DFT results

crystal, symmetry, system, method, result, experimental value
tetragonal CdPb4S5, I4, "(110) surface plane, 12.9 Å film", DFT (PBEsol), ionization potential 4.45 eV, -
alpha-cristobalite germania, P41212, "neutral oxygen interstitial (O_i), 24-atom cell", GW (G0W0 from r2SCAN), calculated widest gap near the Fermi level 5.526 eV; calculated gap between filled and empty levels 5.526 eV, "undoped GeO2 (rutile, P42/mnm): band gap 4.68 eV (10 K, optical absorption)"